Q: What does DFT-PBEsol give for YAuOTe (space group P3m1, #156)?
A: The volume is 22.4 Å³/atom.

Q: What does DFT-PBEsol give for GaAl3As3Sb (space group Ima2, #46)?
A: The lattice constant a is 8.197 Å, the lattice constant b is 8.204 Å, the lattice constant c is 11.61 Å, the density is 4.231 g/cm³ and the mean distance to the nearest neighbour is 2.485 Å.

Q: What does DFT-PBE give for Zr3Si5C8 (space group P3m1) (+1% uniaxial strain along [0001])?
A: The lattice constant a is 3.253 Å, the lattice constant c is 22.25 Å, the density is 4.154 g/cm³, the mean distance to the nearest neighbour is 1.963 Å, the shortest distance from C to its first shell of neighbours is 1.876 Å and the longest distance from C to its first shell of neighbours is 2.120 Å.

Task: estimate the DFT-PBE result for MgH2 (space group Pnma).
Answer: volume 8.3 Å³/atom
In the lab, MgH2 (P42/mnm) shows a volume of 10.27 Å³/atom (diffraction).

Task: estimate the DFT-PBEsol result for beta-HgS (space group F-43m).
Answer: shear modulus (Hill average) 15.29 GPa, Young's modulus (Hill average) 42.29 GPa, elastic constant C11 70.46 GPa, elastic constant C12 54.82 GPa, elastic constant C44 23.90 GPa and Poisson's ratio (Hill average) 0.383
Experimentally, it has a C11 of 81.3 GPa (β, 300 K), a C12 of 62.2 GPa (cubic) and a C44 of 26.4 GPa (cubic).

Q: What does DFT (r2SCAN) give for Ga4P3As (space group Amm2, #38)?
A: The static dielectric constant is 11.8.

Q: What does r2SCAN+D3(BJ) give for Se (space group Pmma) (+1.5% biaxial strain in the (001) plane)?
A: The density of states within about 0.2 eV of the Fermi level is 0.465 states/eV per atom, the mean Fermi velocity is 10.19 10⁵ m/s and the mean in-plane stress, positive in tension is 2.112 GPa.

Task: estimate the MACE-MPA-0 (machine-learned potential) result for Pb5OS4 (space group I4/mmm, #139).
Answer: bulk modulus 48 GPa

Task: estimate the DFT-PBEsol result for Hf2VN3 (space group P21/m, #11).
Answer: theoretical band gap 0.00 eV

Q: What does LDA (VWN) give for ScInO3 (space group R3c) (+2.4% biaxial strain in the (0001) plane)?
A: The theoretical smallest direct gap is 2.662 eV.

Q: What does DFT-PBEsol give for LaInGa2S6 (space group P4/mmm)?
A: The density is 4.575 g/cm³, the mean distance to the nearest neighbour is 2.557 Å, the lattice constant a is 4.611 Å, the lattice constant c is 9.993 Å and the mean distance from the In site to its 12 nearest neighbours is 3.609 Å.

Task: estimate the r2SCAN+rVV10 result for Pb4SSe3 (space group Pmm2, #25).
Answer: volume 28.4 Å³/atom